Simulation summary

[MACE-MPA-0 (machine-learned potential)] AgCu2Al (Pmmn), (100) surface, 12.9 Å film: surface energy = 1.06 J/m2
[PBEsol+DMFT] tetragonal Ti3O4 (I4/mmm, no. 139), N on the O site (4-fold site), 1 out of 20: largest lasting moment of a d shell in the paramagnet = 0.145 μB, largest instantaneous moment of a d shell = 1.414 μB
[rVV10] NbReS4 (P-1), Bi substituting for Nb, 1 in 6: substitution energy = 3.88 eV
[r²SCAN] hexagonal BaCa3Se4 (P63/mmc, no. 194), neutral missing Se atom (next to 3 Ba and 3 Ca), simulation box of 48 atoms (remark: doubtful): calculated widest gap near the Fermi level = 1.871 eV
[vdW-DF3-opt1] BaInTaO5 (C2/c), (110) surface, 11.0 Å film (remark: doubtful: it includes the strain energy of another functional's geometry): surface energy = 0.89 J/m2
[LDA] Ta2NbWS8 (Pmm2), neutral W-on-Ta antisite (site 2 of 2), 24-atom cell, from the pure elements (remark: doubtful: it includes the strain energy of another functional's geometry): defect formation energy = 0.78 eV
[r2SCAN+SOC] orthorhombic Ba2Pd3Ga4Sn (C222, no. 21), neutral missing Pd atom (5-fold site), simulation box of 30 atoms: density of states within about 0.4 eV of the Fermi level = 0.492 states/eV per atom
[PBEsol] NbPdGe (Pnma): bulk modulus = 197 GPa
[MACE-MPA-0 (machine-learned potential)] cubic Nb3Mo13 (Pm-3m, no. 221): shear modulus (Hill average) = 105.6 GPa, Young's modulus (Hill average) = 283.5 GPa, elastic constant C11 = 527.5 GPa, elastic constant C12 = 187.5 GPa, elastic constant C44 = 75.95 GPa, Poisson's ratio (Hill average) = 0.343
[r2SCAN+SOC] tetragonal TaRu3Ge2 (P4/mmm, no. 123), (101)-oriented surface, slab thickness = 11.4 Å: density of states within about 0.2 eV of the Fermi level = 0.468 states/eV per atom
[WC] tetragonal TaPt8 (I4/mmm, no. 139), (110)-oriented surface, slab thickness = 5.9 Å: density of states within about 0.2 eV of the Fermi level = 0.969 states/eV per atom
[HSE06+D3(BJ)] O1-NiO2, Se on the O site, 1 out of 18: calculated widest gap near the Fermi level = 1.399 eV, calculated gap between filled and empty levels = 1.399 eV
[LDA] cubic FeSi (Pm-3m, no. 221), (110)-oriented surface, slab thickness = 9.7 Å: work function = 5.21 eV
[r²SCAN] cubic Co2FeAl (Fm-3m, no. 225): density of states within about 0.4 eV of the Fermi level = 0.371 states/eV per atom, spin polarisation near the Fermi level = 1.52 %, largest spin moment on one atom = 2.945 μB; vs measured: CoFe0.5Al0.5 (Pm-3m): ordered moment 2.68 μB (film, 10 nm, for Fe, 300 K, XMCD sum rules)
[HSE06] Mg4AuCu (I422), Mn substituting for Cu, 1 in 4: density of states within about 0.4 eV of the Fermi level = 0.332 states/eV per atom, spin polarisation near the Fermi level = -6.26 %, largest spin moment on one atom = 4.339 μB
[MACE-MPA-0 (machine-learned potential)] orthorhombic IrB (Cmcm, no. 63): energy of formation = -0.20 eV/atom
[PBEsol] ReTe2 (Pa-3): density of states within about 0.4 eV of the Fermi level = 1.044 states/eV per atom
[HSE06] AuCu5 (Cmmm), (100) surface, 9.2 Å film (remark: doubtful: it includes the strain energy of another functional's geometry): surface energy = 1.34 J/m2
[PBEsol] orthorhombic LaCoAl (Pbcm, no. 57), (100)-oriented surface, slab thickness = 16.7 Å: work function = 2.39 eV
[BEEF-vdW] cubic TiRuCoGe (F-43m, no. 216), neutral missing Co atom, simulation box of 32 atoms: density of states within about 0.4 eV of the Fermi level = 0.474 states/eV per atom, spin polarisation near the Fermi level = 56.11 %, net spin moment of the cell = 5.021 μB, largest spin moment on one atom = 0.812 μB
[LDA] orthorhombic Al10Ge2O19 (Cmc21, no. 36), P on the O site (site 15 of 15), 1 out of 38 (remark: doubtful: the moment doesn't fit the electron count, so bands are partly filled on this k-mesh): net spin moment of the cell = 0.500 μB, largest spin moment on one atom = 0.158 μB
[PET-OMat-S (machine-learned potential)] orthorhombic Mo2RhNi (Pmmm, no. 47): bulk modulus = 244 GPa
[r²SCAN] NbPd2Al3 (P4/mmm): density of states within about 0.4 eV of the Fermi level = 0.337 states/eV per atom
[optB88-vdW] trigonal Sr6RhPt (P-31c, no. 163), Al on the Pt site, 1 out of 4: substitution energy = 2.35 eV